CNCl (Pmmn): theory against experiment

### Volume
| source | value | notes |
|---|---|---|
| rev-vdW-DF2 | 19.46 Å³/atom | calculated |
| r2SCAN+D3(BJ) | 19.58 Å³/atom | calculated |
| PBE+D3 | 20.7 Å³/atom | calculated |
| optB86b-vdW | 19.57 Å³/atom | calculated |
| r2SCAN+D4 | 19.78 Å³/atom | calculated |
| PET-OMAD-S+D3(BJ) (machine-learned potential) | 19.07 Å³/atom | calculated |
| HSE06+D3 | 21.51 Å³/atom | calculated |
| rVV10 | 18.98 Å³/atom | calculated |
| DFT (LDA) | 17.26 Å³/atom | calculated |
| revPBE+D3 | 20.6 Å³/atom | calculated |
| PET-OMat-S+D3(BJ) (machine-learned potential) | 20.26 Å³/atom | calculated |
| r2SCAN+rVV10 | 19.06 Å³/atom | calculated |
| PBEsol+D3(BJ) | 19.07 Å³/atom | calculated |
| DFT-r2SCAN | 21 Å³/atom | calculated |
| lab | 21.63 Å³/atom | diffraction |

### Highest zone-center phonon (calculated without LO-TO splitting)
| source | value | notes |
|---|---|---|
| HSE06+D3 | 2350 cm⁻¹ | calculated |
| PET-OMat-S+D3(BJ) (machine-learned potential) | 2238 cm⁻¹ | calculated |
| PET-OMAD-S+D3(BJ) (machine-learned potential) | 2219 cm⁻¹ | calculated |
| rVV10 | 2215 cm⁻¹ | calculated |
| PBEsol+D3(BJ) | 2214 cm⁻¹ | calculated |
| DFT (LDA) | 2238 cm⁻¹ | calculated |
| r2SCAN+D3(BJ) | 2265 cm⁻¹ | calculated |
| lab | 2210 cm⁻¹ | polycrystal, 78 K, Raman |